First-principles data

formula & functional & volume [Å^3/atom] & expt. \\
\hline
antifluorite dicalcium germanide & DFT-PBE & 31.2 & Ca2Ge (P63mc): volume = 31.39 Å³/atom (diffraction) \\